First-principles data

Formula	Space group	experiment	Functional	Remark	Result
rhombohedral LaCe3Ac4N8	R-3m	-	DFT (r2SCAN)	-	resistivity times mean free path along worst axis 39.2 ×10⁻¹⁶ Ω m²; spin polarisation of current -51 %
tetragonal Sr3O(CO4)	I4/mcm	-	DFT (r2SCAN)	-	electron mass (in the ab plane) 5.2 m_e; electron mass (along c) 1.1 m_e
Zr6Co5Cu	Immm	-	DFT (r2SCAN)	-	field gradient Vzz (Cu) 0.28 ×10²¹ V/m²; field gradient's asymmetry (Cu) 0.57; quadrupole coupling size (Cu) 1.50 MHz; highest NQR line (Cu) 0.792 MHz
monoclinic Bi(TeO3)I	P21/c	-	r2SCAN+rVV10 shifted to the HSE06 gap	-	refractive index at long wavelengths 2.35; electronic permittivity 5.51; refractive index at 589 nm 2.47; birefringence at long wavelengths 0.225; birefringence at 589 nm 0.267; Abbe number 14
rhombohedral Y6PaO12	R-3	-	DFT (r2SCAN)	-	electrons per atom (filled shells, O 2p) 4.8; band centre from the Fermi level (filled shells, O 2p) -1.69 eV
Mn2Pt9As	P4/mmm	-	DFT (r2SCAN)	-	resistivity times mean free path along worst axis 15.7 ×10⁻¹⁶ Ω m²; spin polarisation of current 31 %
hardystonite (Ca2ZnSi2O7)	-	-	DFT (r2SCAN)	-	mean electron mass 0.49 electron masses
tetragonal Y5Bi4S	I4/m	-	r2SCAN+rVV10	-	resistivity times mean free path along worst axis 37.9 ×10⁻¹⁶ Ω m²
orthorhombic Sr2ScGaS5	Cmc21	-	DFT (r2SCAN)	-	calculated band gap 2.28 eV
trigonal Mg3Ag2Au	P-3m1	-	DFT (r2SCAN)	-	interband ε2 (0.5 eV) 33; interband ε2 (0.75 eV) 15; interband ε2 (1 eV) 20; interband ε2 (1.25 eV) 16; interband ε2 (1.5 eV) 17; interband ε2 (2 eV) 20
tetragonal Ti2Fe5GaB2	P4/mbm	-	DFT (r2SCAN)	-	nearest neighbours (Fe–B) 2.08 Å; nearest neighbours (Ti–B) 2.43 Å; nearest neighbours (Fe–Ga) 2.46 Å
rhombohedral HfW2Mn9	R-3m	-	DFT (r2SCAN)	-	field gradient Vzz (Hf) -9.36 ×10²¹ V/m²; field gradient's asymmetry (Hf) 0.81; quadrupole coupling size (Hf) 763 MHz; highest NQR line (Hf) 152 MHz; field gradient Vzz (W) 2.14 ×10²¹ V/m²; field gradient's asymmetry (W) 0.43
hexagonal lanthanum tribromide	-	optical gap = 5.4 eV (10 K, synchrotron luminescence excitation spectra)	hybrid DFT (HSE06)	-	calculated least direct gap 4.64 eV; calculated band gap with spin-orbit coupling 4.44 eV; calculated least direct gap with spin-orbit coupling 4.44 eV
NdIrSi3	I4mm	-	DFT (r2SCAN)	-	reflectance (450 nm) 51 %; reflectance (550 nm) 53 %; reflectance (633 nm) 55 %; reflectance (650 nm) 56 %
monoclinic Tl5Br6	C2/m	-	r2SCAN+rVV10	-	nearest neighbours (Tl–Br) 3.02 Å
C32H30CoN2O10	P-1	-	r2SCAN+rVV10	-	elastic constant (C44) 6.0 GPa; elastic constant (C55) 3.5 GPa; elastic constant (C66) 6.3 GPa; elastic constant (C14) -1.3 GPa; elastic constant (C15) -1.8 GPa; elastic constant (C16) -1.1 GPa
rhombohedral Pd3Tl2S2	R-3m	-	DFT (r2SCAN)	-	states at Fermi level with spin-orbit coupling 0.46 per eV per atom
tetragonal K2SiH5F	I4mm	-	hybrid DFT (HSE06)	-	calculated least direct gap 4.32 eV; calculated band gap with spin-orbit coupling 3.93 eV
rhombohedral MgGe2	R-3m	-	DFT (r2SCAN)	-	interband ε2 (0.5 eV) 0.66; interband ε2 (0.75 eV) 1.4; interband ε2 (1 eV) 5.1; interband ε2 (1.25 eV) 8.5; interband ε2 (1.5 eV) 9.9; interband ε2 (2 eV) 13
rhombohedral CuMg2Co3O8	R3m	-	r2SCAN+U	One compound that might be among its lowest competing phases, Cu5Co19O32 (structure by analogy, space group R3m, with 56 atoms in its primitive cell), went uncalculated, so the energy above the hull may be too low	energy above hull 58 meV/atom
rhombohedral Na4CeY3S8	R-3m	-	DFT (r2SCAN)	-	mean electron mass 0.71 electron masses
rhombohedral Mg3Rh3In	R-3m	-	DFT (r2SCAN)	-	absorption of a small sphere in water (400 to 700 nm) 20 μm²/μm³; absorption of a small sphere in water (700 to 1350 nm) 5.1 μm²/μm³
orthorhombic Sc2AgGa3	Pmm2	-	DFT (r2SCAN)	-	net moment 0.04 μB per atom
tetragonal TiPt5Sb	P4/mmm	-	DFT (r2SCAN)	-	mean Bader charge (Ti) 1.72 e; mean Bader charge (Pt) -0.52 e; mean Bader charge (Sb) 0.86 e